Calculated properties

compound & space group & system & observed & theory & remark & result \\
\hline
orthorhombic MoIn4 & Immm & - & - & WC & - & near-Fermi-level density of states (DOS, window half-width ≈ 0.2 eV) 0.621 states/eV per atom; spin polarization near the Fermi level -2.91 %; largest single-site spin moment (m_max) 0.895 μ_B \\
LiPtAgGa & F-43m & - & - & WC & - & near-Fermi-level density of states (DOS, window half-width ≈ 0.2 eV) 0.323 states/eV per atom; Fermi velocity averaged over the Fermi surface 9.951 10⁵ m/s \\
FeB-type titanium monosilicide & - & - & - & DFT-LDA & - & near-Fermi-level density of states (DOS, window half-width ≈ 0.2 eV) 0.293 states/eV per atom \\
gamma′-GaNi3 & - & - & - & DFT-LDA & - & near-Fermi-level density of states (DOS, window half-width ≈ 0.2 eV) 1.204 states/eV per atom; Fermi velocity averaged over the Fermi surface 2.058 10⁵ m/s; largest single-site spin moment (m_max) 0.000 μ_B \\
PbSrNb2O6 & P4/mmm & - & - & WC & - & near-Fermi-level density of states (DOS, window half-width ≈ 0.2 eV) 0.316 states/eV per atom \\
trigonal Co2Ni & P-3m1 & - & - & WC & - & near-Fermi-level density of states (DOS, window half-width ≈ 0.2 eV) 0.968 states/eV per atom; Fermi velocity averaged over the Fermi surface 3.283 10⁵ m/s; spin polarization near the Fermi level -67.02 %; largest single-site spin moment (m_max) 1.669 μ_B \\
Cu & Fm-3m & - & shear modulus = 48 GPa (fcc), Young's modulus = 123 GPa (approximate value), C11 = 168.4 GPa (single crystal, 300 K), C12 = 121.4 GPa (fcc) & RPBE & - & near-Fermi-level density of states (DOS, window half-width ≈ 0.2 eV) 0.311 states/eV per atom; Fermi velocity averaged over the Fermi surface 10.80 10⁵ m/s; G_VRH 46.85 GPa; E_Hill 124.8 GPa; stiffness matrix element C11 156.3 GPa; stiffness matrix element C12 107.5 GPa \\
Zr2CSn MAX phase & P63/mmc & +1.5% biaxial strain in the (0001) plane & - & SCAN & - & near-Fermi-level density of states (DOS, window half-width ≈ 0.2 eV) 0.361 states/eV per atom \\
orthorhombic ordered Zn3Sn0.5Ge0.5 & Pmm2 & on the lattice of Cu6SnGe & - & DFT (PBEsol) & - & near-Fermi-level density of states (DOS, window half-width ≈ 0.2 eV) 0.292 states/eV per atom \\
Sr2PdZnO4 & P4/mmm & - & - & DFT-LDA & doubtful & near-Fermi-level density of states (DOS, window half-width ≈ 0.2 eV) 0.220 states/eV per atom \\
Li2PdGa & F-43m & - & - & AM05 & - & near-Fermi-level density of states (DOS, window half-width ≈ 0.2 eV) 0.358 states/eV per atom; Fermi velocity averaged over the Fermi surface 8.615 10⁵ m/s \\
CoNi2Cu3Sn2 & Pm & - & - & DFT-LDA & - & near-Fermi-level density of states (DOS, window half-width ≈ 0.2 eV) 0.589 states/eV per atom \\
orthorhombic ordered Sn2.5Ge0.5Pb2 & Imm2 & - & - & r2SCAN meta-GGA & - & near-Fermi-level density of states (DOS, window half-width ≈ 0.2 eV) 0.114 states/eV per atom \\
orthorhombic ordered W0.6Mo0.4 & Fmmm & -1% biaxial strain in the (001) plane & - & DFT (PBEsol) & - & near-Fermi-level density of states (DOS, window half-width ≈ 0.2 eV) 0.539 states/eV per atom; average in-plane stress (tensile positive) -5.462 GPa \\
tetragonal SnCdS2 & P4/mmm & +2% uniaxial strain along [100] & - & MS2 & - & near-Fermi-level density of states (DOS, window half-width ≈ 0.2 eV) 0.170 states/eV per atom; Fermi velocity averaged over the Fermi surface 6.588 10⁵ m/s \\
rhombohedral CoRu & R-3m & - & - & DFT (PBE) & not the ground state & near-Fermi-level density of states (DOS, window half-width ≈ 0.2 eV) 1.379 states/eV per atom; Fermi velocity averaged over the Fermi surface 4.079 10⁵ m/s \\
tetragonal iron monotelluride & P4/nmm & - & ordered moment = 2 μB (for Fe) & DFT-LDA & - & near-Fermi-level density of states (DOS, window half-width ≈ 0.2 eV) 0.845 states/eV per atom; Fermi velocity averaged over the Fermi surface 2.649 10⁵ m/s; spin polarization near the Fermi level -1.50 %; largest single-site spin moment (m_max) 1.877 μ_B \\
orthorhombic ordered Ta0.5Nb0.5As0.25P0.75 & Pmm2 & -2.4% uniaxial strain along [100] & - & r2SCAN meta-GGA & doubtful: the k-mesh, or the interpolation on it, may be too coarse & near-Fermi-level density of states (DOS, window half-width ≈ 0.2 eV) 0.107 states/eV per atom \\
CaHfNi2C2 & P-4m2 & -2% biaxial strain in the (001) plane & - & r2SCAN meta-GGA & - & near-Fermi-level density of states (DOS, window half-width ≈ 0.2 eV) 0.371 states/eV per atom \\
In2Al2PAs3 & R3m & -2.4% biaxial strain in the (11-20) plane & - & BLYP & - & near-Fermi-level density of states (DOS, window half-width ≈ 0.2 eV) 0.425 states/eV per atom \\
tetragonal RuCuAl4 & P4/mmm & at 2.5 GPa & - & DFT (PBEsol) & - & near-Fermi-level density of states (DOS, window half-width ≈ 0.2 eV) 0.339 states/eV per atom \\
rhombohedral HfSTe & R3m & - & - & PBE+D3(BJ) & - & near-Fermi-level density of states (DOS, window half-width ≈ 0.2 eV) 0.352 states/eV per atom; Fermi velocity averaged over the Fermi surface 2.090 10⁵ m/s; G_VRH 12.11 GPa; E_Hill 32.36 GPa; stiffness matrix element C11 75.63 GPa; stiffness matrix element C12 45.39 GPa \\
tetragonal nickel(II) selenide & P42/mmc & -1.5% uniaxial strain along [001] & - & DFT-LDA & doubtful: the average over energy may be far from the value at the Fermi level itself, and can even change the other way & near-Fermi-level density of states (DOS, window half-width ≈ 0.2 eV) 0.609 states/eV per atom \\
monoclinic Nb2W2Mo & C2/m & - & - & DFT-LDA & - & near-Fermi-level density of states (DOS, window half-width ≈ 0.2 eV) 0.509 states/eV per atom \\
rhombohedral PtCo3GeS2 & R-3m & - & - & RPBE & - & near-Fermi-level density of states (DOS, window half-width ≈ 0.2 eV) 0.765 states/eV per atom; spin polarization near the Fermi level -14.39 %; largest single-site spin moment (m_max) 0.836 μ_B \\
CuI & Fm-3m & - & - & PBE+D2 & doubtful & near-Fermi-level density of states (DOS, window half-width ≈ 0.2 eV) 0.269 states/eV per atom \\
rhombohedral CdMnO2 & R-3m & at 10 GPa & - & DFT (PBE) & doubtful & near-Fermi-level density of states (DOS, window half-width ≈ 0.2 eV) 0.165 states/eV per atom; spin polarization near the Fermi level 84.25 % \\
PtGe2 & Pnnm & -2% biaxial strain in the (001) plane & - & r2SCAN meta-GGA & - & near-Fermi-level density of states (DOS, window half-width ≈ 0.2 eV) 0.405 states/eV per atom; strain-induced change in total energy 8.570 meV/atom; average in-plane stress (tensile positive) -3.549 GPa \\
tetragonal BaRu2P2 & I4/mmm & on the lattice of BaFe2P2 & - & r2SCAN meta-GGA & - & near-Fermi-level density of states (DOS, window half-width ≈ 0.2 eV) 0.385 states/eV per atom \\
cubic MoNiSi & F-43m & - & - & DFT (PBE) & - & near-Fermi-level density of states (DOS, window half-width ≈ 0.2 eV) 0.947 states/eV per atom; Fermi velocity averaged over the Fermi surface 1.996 10⁵ m/s; spin polarization near the Fermi level 23.61 %; largest single-site spin moment (m_max) 1.010 μ_B \\
hexagonal Au2AlSn & P-6m2 & -1.5% uniaxial strain along [0001] & - & revPBE & - & near-Fermi-level density of states (DOS, window half-width ≈ 0.2 eV) 0.297 states/eV per atom; Fermi velocity averaged over the Fermi surface 10.56 10⁵ m/s; strain-induced change in total energy 0.977 meV/atom; uniaxial stress (tension positive) -1.291 GPa \\
tetragonal nickel titanium & P4/nmm & - & - & revPBE & - & near-Fermi-level density of states (DOS, window half-width ≈ 0.2 eV) 1.251 states/eV per atom \\